First-principles data

According to PBEsol, CoFe3Ge2Ni2 (Fmmm) has a bulk modulus of 208 GPa. According to HSE06, Sr2PdPtSn6 (Amm2) has a volume of 26.2 Å³ per atom. At the PBEsol level, MgNTi3 (Pm-3m) (using the MgZr3N cell parameters) shows a calculated band gap of 0.00 eV. At the HSE06 level, AgIn4LaMg (P4/mmm) shows a density of states within about 0.4 eV of the Fermi level of 0.359 states/eV per atom, a shear modulus (Hill average) of 30.46 GPa, a Young's modulus (Hill average) of 76.70 GPa, an elastic constant C11 of 91.09 GPa, an elastic constant C12 of 21.63 GPa and an elastic constant C13 of 36.36 GPa. At the SCAN level, Al2O3 (aluminium oxide) (R3m) (using the Ga2O3 cell parameters) shows a calculated smallest direct gap of 3.869 eV. Experimentally, unstrained Al2O3 (α, R-3c) has a band gap of 8.8 eV (direct). According to HSE06, Ni5Re (P-62m) has a calculated band gap of 0.00 eV. According to PBEsol+D3(BJ), chalcopyrite AgAlS2 (I-42d) (+2.4% biaxial strain in the (001) plane, other dimensions held) has an energy relative to the unstrained cell of 12.02 meV/atom and a mean in-plane stress, positive in tension of 3.682 GPa. According to HSE06, BaSr4N2S2 (C2/m) has a longitudinal speed of sound in a polycrystal of 4.504 km/s, a transverse speed of sound in a polycrystal of 2.466 km/s and an elastic Debye temperature of 276.2 K. According to B1WC, ordered MgSe0.5Te0.5 (P3m1) (-1.5% biaxial strain parallel to (0001)) has a calculated smallest direct gap of 2.563 eV. At the HSE06 level, Hf2NbSe2Te4 (P3m1) shows a density of states within about 0.2 eV of the Fermi level of 0.313 states/eV per atom. At the PBEsol level, ScAlO3 (scandium orthoaluminate) (R3c) (remark: doubtful) shows a mean electron mass of 2.67 electron masses. According to r2SCAN, Cu3ORbSe (P3m1) has a lowest optical phonon at the zone centre (negative if imaginary) of 61.36 cm⁻¹. At the TPSS level, cubic LiO2Rh (remark: doubtful: it includes the strain energy of another functional's geometry) shows an energy of formation of -1.26 eV per atom. At the Tersoff (force field) level, GeSi5 (I-4m2) shows a volume of 20.4 Å³ per atom. At the HSE06 level, beta-plumbic oxide shows a volume of 13.8 Å³ per atom. Measurements on it find a volume of 13.88 Å³/atom (diffraction). At the PET-OMAD-S (machine-learned potential) level, NbAu2 (I4/mmm) shows a volume of 17.0 Å³ per atom. In experiments on NbAu2 (P6/mmm), the volume is 16.89 Å³/atom (diffraction). According to HSEsol, FePdZr2 (P4/mmm) has a density of states within about 0.4 eV of the Fermi level of 0.629 states/eV per atom, a spin polarisation near the Fermi level of -3.67 % and a largest spin moment on one atom of 2.779 μB. At the PBEsol level, LiNaS4V2 (P-3m1) shows a bulk modulus of 85 GPa. According to PET-OMat-S (machine-learned potential), Hf2W3Pt (R-3m) has an elastic constant C44 of 74.30 GPa, a Poisson's ratio (Hill average) of 0.336, a longitudinal speed of sound in a polycrystal of 4.396 km/s, a transverse speed of sound in a polycrystal of 2.187 km/s and an elastic Debye temperature of 278.4 K. At the r2SCAN level, Al2Bi2InP (P3m1) shows an energy of formation of -0.07 eV per atom. At the rigid-ion Morse (force field) level, Li2GeO3 (lithium metagermanate) (Cc) shows a lowest optical phonon at the zone centre (negative if imaginary) of 117.6 cm⁻¹. At the PET-OMat-S (machine-learned potential) level, Cd2Hg2Te5Zn (R3m) shows a lowest optical phonon at the zone centre (negative if imaginary) of 19.46 cm⁻¹, a mean lattice thermal conductivity at 300 K of 1.347 W/(m K), a lattice thermal conductivity across the c axis at 300 K of 1.476 W/(m K), a lattice thermal conductivity along the c axis at 300 K of 1.090 W/(m K) and a mean lattice thermal conductivity at 300 K with a single isotope of each element of 1.355 W/(m K). According to GLLB-SC, Al5GaN6 (P3m1) (-3% strain applied along the [0001] axis) has a calculated smallest direct gap of 5.542 eV. According to PBEsol, TiNbVW (F-43m) (-1.5% biaxial strain in the (001) plane) has a lowest optical phonon at the zone centre (negative if imaginary) of 160.2 cm⁻¹.